Calculated properties

Compound; Space group; measured; Theory; Result
EuPO4; P21/c; shear modulus 62 GPa (polycrystal), Young's modulus 158 GPa (monazite); HSE06+D3; "isotropic modulus of rigidity 66.1 GPa; polycrystalline Young's modulus E 170 GPa; Poisson's ratio (polycrystalline average) 0.286; c11 268 GPa; c12 72.5 GPa; c13 82.1 GPa"
monoclinic Cu1 In3 K2 Se6; C2/c; -; r2SCANh; "unit-cell parameter a 11.534 Å; b-axis length 11.545 Å; c-axis length 21.391 Å; angle β between lattice vectors a and c 97.74 deg"